DFT results

Cr6S (space group P-31m) / PET-MAD-S 1.6 (machine-learned potential) / atomic volume: 12.1 Å3/atom
sodium lutetium oxide NaLuO<sub>2</sub> (space group #194), at 4 GPa / N12 / lowest ω<sub>opt</sub>(Γ) (< 0 if imaginary): 35.42 1/cm / average electronic part of the relative permittivity: 3.466 / directionally averaged long-wavelength refractive index: 1.862 / double refraction (n<sub>e</sub> − n<sub>o</sub>): -0.231
Cd<sub>4</sub>MgS<sub>4</sub>Se (space group #160) / PBEsol / elastic constant C<sub>13</sub>: 41.16 GPa / elastic constant C<sub>33</sub>: 92.29 GPa / elastic constant C<sub>44</sub>: 14.79 GPa / isotropic Poisson ratio (VRH): 0.366 / longitudinal wave velocity of the polycrystalline aggregate: 4.227 km s⁻¹ / isotropic aggregate V<sub>S</sub>: 1.945 km s⁻¹
MgCd2S2Se (space group Imm2) / r2SCAN-L / atomic volume: 25.6 Å3/atom
Cs<sub>2</sub>La<sub>2</sub>SSe<sub>3</sub> (space group #156), -0.75% biaxial strain in the (0001) plane / WC / atomic volume: 33.7 Å3/atom
CaMg<sub>2</sub>PAs (space group #156) / HSE06 / formation energy from the elements: -1.07 eV/atom
ScAl<sub>2</sub>CNO (space group #166), +3% uniaxial strain along [11-20] / r2SCAN / lowest ω<sub>opt</sub>(Γ) (< 0 if imaginary): 116.5 1/cm
IrPTe (space group #198) / PBEsol / atomic volume: 18.2 Å3/atom
Li2HfZn2In (space group I4/mmm) / r2SCAN / theoretical density: 7.252 g/cm³ / mean distance to the closest neighbouring atom: 2.740 angstrom / cell parameter a: 4.389 angstrom / cell length c: 20.82 angstrom / mean Zn–neighbor distance (8 nearest neighbors): 2.766 angstrom / mean In–neighbor distance (8 nearest neighbors): 2.876 angstrom
monoclinic AgCNS / PBEsol / formation energy from the elements: 0.27 eV/atom; vs measured: formation enthalpy 21 kcal/mol (thiocyanate, 298 K)
InGaAsP (space group #115), +0.75% uniaxial strain along [001] / HSE06 / average lateral strain: -0.243 %
ordered CaS<sub>0.75</sub>Se<sub>0.25</sub> (space group #123) / r2SCAN / lowest ω<sub>opt</sub>(Γ) (< 0 if imaginary): 76.91 1/cm / average electronic part of the relative permittivity: 4.712 / directionally averaged long-wavelength refractive index: 2.171 / double refraction (n<sub>e</sub> − n<sub>o</sub>): -0.003
MgBePH (space group #156) / PBEsol / lowest ω<sub>opt</sub>(Γ) (< 0 if imaginary): 175.6 1/cm
NaBC (space group #194), -3% biaxial strain in the (0001) plane / r2SCANh / calculated direct band gap: 1.518 eV
Ge<sub>2</sub>Sn<sub>3</sub>S<sub>7</sub>Se<sub>3</sub> (space group #156), on the lattice of Ti2Sn3S7Se3 / HSE06+D3(BJ) / calculated direct band gap: 1.451 eV
copper zinc indium sulfide Cu<sub>2</sub>ZnIn<sub>2</sub>S<sub>5</sub> (space group #8) / r2SCAN+D3(BJ)-ATM / formation energy from the elements: -0.75 eV/atom
intermetallic ZrRuCoGa (space group #216) / HSE06 / longitudinal wave velocity of the polycrystalline aggregate: 6.200 km s⁻¹ / isotropic aggregate V<sub>S</sub>: 3.538 km s⁻¹ / Debye temperature from elastic constants: 481.3 K
Ga5P2As2Sb (space group R3m) / PET-MAD-S 1.6 (machine-learned potential) / formation energy from the elements: -0.39 eV/atom
manganese chromium selenide MnCr<sub>2</sub>Se<sub>4</sub> (space group #2), -2% biaxial strain in the (001) plane / LDA / largest single-site spin moment (m<sub>max</sub>): 4.165 μB
Ta3Cr (space group Pm-3n) / rMS-RPBEl / net magnetic moment μ: 0.44 μB per atom
Li<sub>2</sub>Ba<sub>2</sub>SbBi (space group #187) / optB88-vdW / Debye temperature from elastic constants: 219.8 K
intermetallic Ag<sub>5</sub>Al (space group #123), -1.5% uniaxial strain along [100] / r2SCAN / density of electronic states g(E) within roughly 0.2 eV on either side of the Fermi level: 0.271 states/eV per atom / strain energy: 1.213 meV/atom / uniaxial stress σ (positive in tension): -1.739 GPa
Na2HgBrCl3 (space group Amm2) / BEEF-vdW / largest normal-mode wavenumber at the simulation cell's Brillouin-zone center: 226.7 1/cm / enthalpy of mixing ΔH<sub>mix</sub> from the Cmmm end members Na<sub>2</sub>HgBr<sub>4</sub> and Na<sub>2</sub>HgCl<sub>4</sub>: -8.507 meV/atom
Cs<sub>2</sub>Na<sub>2</sub>Mg<sub>4</sub>As<sub>3</sub>P (space group #107), at 8 GPa / r2SCAN / relative change in volume ΔV/V<sub>0</sub>: -19.58 %
intermetallic RuAl<sub>2</sub> (space group #139), -0.75% uniaxial strain along [110] / r2SCAN / cell parameter a: 3.112 angstrom / cell length c: 8.465 angstrom / theoretical density: 6.280 g/cm³ / mean distance to the closest neighbouring atom: 2.571 angstrom / distance from ruthenium to the closest atom in its first coordination shell: 2.571 angstrom / maximum distance from Ru to its first-shell neighbors: 3.112 angstrom; vs measured: unstrained RuAl2 (Fddd): density 6.206 g/cm³ (X-ray)
intermetallic LiTiPdTl (space group #216) / LDA / calculated direct band gap: 0.985 eV
Ti2Ni (space group I4/mmm), +1.2% biaxial strain in the (001) plane / r2SCAN (remark: without LO-TO splitting) / highest phonon wavenumber at q = 0 (without LO–TO splitting): 326 1/cm
zircon scandium vanadate, at 2 GPa / HSE06 / calculated direct band gap: 4.267 eV; vs measured: ScVO4 (I41/amd) at ambient pressure: optical gap 3.49 eV (77 K, lowest band of the luminescence excitation spectrum)
Ir5Al4Ge (space group P4/mmm), +2% uniaxial strain along [110] / MACE-MPA-0 (machine-learned potential) / atomic volume: 13.9 Å3/atom
intermetallic WRuRhPt (space group #47) / PBEsol / formation energy from the elements: -0.20 eV/atom
rubidium actinium telluride RbAcTe<sub>2</sub> (space group #194), on the lattice of CsAcTe2 / HSE06 / calculated direct band gap: 3.059 eV
Hf<sub>2</sub>CN<sub>4</sub> (space group #164), +2% uniaxial strain along [0001], other dimensions held / r2SCAN / calculated VBM–CBM gap: 2.76 eV